Simulation summary

At the HSE12s level, B2SbAs (Cm) shows a calculated smallest direct gap of 1.215 eV and a hole mass (harmonic mean over directions) of 0.280 m_e.
According to rev-vdW-DF2, GaTi2C (R3m) (uniaxial strain ε = +2% along [1-100]) has a density of states within about 0.2 eV of the Fermi level of 0.343 states/eV per atom and a mean Fermi velocity of 4.224 10⁵ m/s.
At the PET-OMat-S (machine-learned potential) level, Ga5NAs4 (Imm2) shows a bulk modulus of 68 GPa.
At the r2SCAN level, AuAgBa4O6 (Cmcm) (P = 5 GPa) shows a mean electron effective mass of 1.27 m_e.
At the r2SCAN level, BeSnPbSe3 (I4mm) shows a formation energy of -0.40 eV/atom.
According to WC, Ca3SeO6 (R-3) has a hole mass (harmonic mean over directions) of 2.215 m_e, a shear modulus (Hill average) of 52.80 GPa, a Young's modulus (Hill average) of 137.1 GPa, an elastic constant C11 of 219.9 GPa and an elastic constant C12 of 82.85 GPa.
According to HSE12s, Pd7Pt3Fe2 (C2/m) has a density of states within about 0.4 eV of the Fermi level of 0.469 states/eV per atom, a spin polarisation near the Fermi level of -51.73 % and a largest spin moment on one atom of 3.992 μB.
According to mBEEF, ZnRh2Ba2 (C2/c) has a density of states within about 0.2 eV of the Fermi level of 0.385 states/eV per atom.
At the r2SCAN level, ZnCo2W (P4/mmm) ((001)-plane biaxial strain: -0.8%) shows a lattice constant a of 2.681 Å, a lattice constant c of 6.710 Å, a density of 12.64 g/cm³, a mean distance to the nearest neighbour of 2.510 Å, a shortest distance from Zn to its first shell of neighbours of 2.489 Å and a longest distance from Zn to its first shell of neighbours of 2.681 Å.
According to HSE12, Eu4GeSTe4 (I4mm) has a net magnetic moment of 2.80 μB/atom.
According to Stillinger-Weber (force field), mercuric selenide (I-43m) has a volume of 39.6 Å³/atom. In experiments on HgSe (F-43m), the volume is 28.07 Å³/atom (diffraction).
At the HSE06 level, Ir6Cu3AlIn2 (C2/m) shows a calculated band gap of 0.00 eV.
According to BEEF-vdW, In2SiO (I-42d) has a calculated band gap of 0.00 eV.
At the r2SCAN level, AlIn3P3As (Cm) ((010)-plane biaxial strain: +2.4%) shows a mean electron effective mass of 0.09 m_e.
According to HSE06, Al4GaY2Si (Amm2) ((001)-plane biaxial strain: +0.75%) has a calculated band gap of 0.00 eV.
At the r2SCAN level, TaCsAs2O8 (C2/m) ((010)-plane biaxial strain: +1%) shows a mean electron effective mass of 1.03 m_e.
At the GLLB-SC level, a sheet of Sn4Se3Te (+0.75% biaxial strain in its plane) shows a hole mass (harmonic mean over directions) of 0.239 m_e.
At the r2SCAN level, Zr3Ca4O10 (I4/mmm) shows a volume of 14.1 Å³/atom.
According to PBEsol+DMFT, Ti4PbSiN2 (P2/m) has a largest lasting moment of a d shell in the paramagnet of 0.162 μB, a largest instantaneous moment of a d shell of 1.569 μB and a mass enhancement of the quasiparticles of 1.200.
At the r2SCAN level, Zn4SSe3 (Amm2) shows a hole mass (harmonic mean over directions) of 0.306 m_e.
At the PBEsol level, AlGa2In2Sb5 (C222) (remark: doubtful: it relaxed to a cell whose proportions differ from the given one's by over 8%) shows a volume of 31.0 Å³/atom.
At the LDA level, LaH2Br (R-3m) (on the lattice of LaH2I) shows a calculated band gap of 2.05 eV.
According to PET-OMAD-S (machine-learned potential), InScY6N8 (P2/m) has a volume of 13.7 Å³/atom.
According to PET-OMAD-S (machine-learned potential), V7Cu (I4/mmm) has a lowest optical phonon at the zone centre (negative if imaginary) of 127.7 cm⁻¹.